r2SCAN meta-GGA run on O2SbSc2 in No. 139 finished: atomic volume = 17 Å³/atom
r2SCAN+rVV10 run on CaClNaS in No. 160 (remark: doubtful) finished: hole effective mass (harmonic mean over directions) = 1.299 mₑ
r2SCAN+SOC run on C2Lu3 in No. 164 finished: electronic density of states near the Fermi level (within about 0.2 eV) = 0.398 states/eV per atom
DFT (PBEsol) run on FeRe2Sn3 in No. 65 finished: calculated band gap = 0.0 eV
PBE0 run on ordered Sn0.25Si0.75 in No. 115, at 0.5 GPa finished: calculated band gap = 1.4 eV
DD-PBE0 run on La4N2S3 in No. 15, +3% uniaxial strain along [010] finished: calculated band gap = 2.8 eV
r2SCAN+D3(BJ) run on Br5ClPb2Zn in No. 8 finished: calculated min. direct gap = 3.567 eV
PET-MAD-S 1.6 (machine-learned potential) run on KS2Sb in No. 15 finished: mean κ_lat (T = 300 K) = 1.195 W/(m K), directionally averaged lattice thermal conductivity at 300 K without isotope scattering = 1.198 W/(m K); vs measured: thermal conductivity 1.58 W/(m K) (300 K)